- SrRu2O6 (P-31m): r2SCAN cell length a 5.266 Å, lattice parameter c 5.119 Å; vs lab value: a = 5.204, c = 5.234 Å (295 K, X-ray powder diffraction)
- CaMoO4 (I41/amd): r2SCAN cell length a 7.359 Å, lattice parameter c 6.598 Å
- CdCN2 (R-3m), Hf substituting for Cd, 1 in 8: r2SCAN cell length a 3.560 Å, lattice parameter c 14.63 Å, average distance from the dopant site to its 6 nearest neighbors 2.190 Å, relative change in volume per atom 1.315 %
- tetragonal Au1 Ni2 Zr2 (P4/mbm), substitutional Ti impurity at the Zr site (Ti$_{\mathrm{Zr}}$), 1 in every 12 substituted: r2SCAN cell length a 6.988 Å, lattice parameter c 3.289 Å, average distance from the dopant site to its 6 nearest neighbors 2.554 Å, relative change in volume per atom -1.124 %
- B35 iron monogermanide: PBEsol cell length a 4.902 Å, lattice parameter c 3.973 Å, density ρ 7.742 g/cm^3, mean NN distance 2.441 Å, mean nearest-neighbour (NN) distance of germanium for a coordination number of 6 2.443 Å; vs lab value: a = 4.995, c = 4.053 Å (hexagonal B35 (CoSn-type) kagome, undistorted 1x1x1, single crystal, 300 K, single-crystal X-ray diffraction)
- monoclinic Nb1 O5 V1 (P2$_{1}$/m): HSE06 cell length a 4.078 Å, b-axis lattice constant 3.690 Å, lattice parameter c 12.20 Å, density ρ 4.050 g/cm^3, mean NN distance 1.747 Å, ∠(a, c) of the conventional cell 90.54 deg
- trigonal Pt3 Te8 V1 (P-3m1): rVV10 cell length a 4.081 Å, lattice parameter c 22.36 Å
- triclinic C1 N1 Ti2 (P-1), substitutional P impurity at the C site (P$_{\mathrm{C}}$) (site 1 of 2), 1 in every 6 substituted: r2SCAN cell length a 3.070 Å, b-axis lattice constant 5.318 Å, lattice parameter c 8.114 Å, average distance from the dopant site to its 6 nearest neighbors 2.308 Å, relative change in volume per atom 4.380 %
- K3HWOS4 (Pmn21), V substituting for W, 1 in 4: r2SCAN cell length a 9.608 Å, b-axis lattice constant 6.408 Å, lattice parameter c 8.100 Å, mean distance between the dopant and the closest atom 1.636 Å, relative change in volume per atom -0.605 %
- cubic N1 Zn3 Zr3 (Fd-3m), substitutional O impurity at the N site (O$_{\mathrm{N}}$), 1 in every 4 substituted: r2SCAN cell length a 12.08 Å, average distance from the dopant site to its 6 nearest neighbors 2.288 Å, relative change in volume per atom -0.020 %
- MgLa2Ir4Si3 (C222), Ni substituting for Ir (site 2 of 3), 1 in 12: r2SCAN cell length a 5.903 Å, b-axis lattice constant 5.875 Å, lattice parameter c 10.36 Å, average distance from the dopant site to its 4 nearest neighbors 2.395 Å, relative change in volume per atom -0.482 %
- orthorhombic Ca1 Mn1 O1 S1 (Cmc2$_{1}$): HSE06 (remark: not the ground state) cell length a 3.784 Å, b-axis lattice constant 13.58 Å, lattice parameter c 5.792 Å
- B20 nickel monosilicide, substitutional Nb impurity at the Si site (Nb$_{\mathrm{Si}}$), 1 in every 16 substituted: r2SCAN cell length a 4.502 Å, average distance from the dopant site to its 7 nearest neighbors 2.650 Å, relative change in volume per atom 2.419 %
- VNCl4 (P-1), O substituting for N, 1 in 6: r2SCAN+D3(BJ) cell length a 5.907 Å, b-axis lattice constant 7.193 Å, lattice parameter c 7.436 Å, average distance from the dopant site to its 2 nearest neighbors 1.672 Å, relative change in volume per atom -0.318 %
- Ca3V2O8 (C2/m), K substituting for Ca (site 1 of 2), 8.33% K: PBEsol cell length a 9.991 Å, b-axis lattice constant 5.486 Å, lattice parameter c 6.785 Å, average distance from the dopant site to its 6 nearest neighbors 2.678 Å, relative change in volume per atom 1.994 %
- SnSiGe2 (Amm2), Sb substituting for Si, 1 in 8: r2SCAN cell length a 4.161 Å, b-axis lattice constant 8.350 Å, lattice parameter c 11.78 Å, average distance from the dopant site to its 4 nearest neighbors 2.719 Å, relative change in volume per atom 2.922 %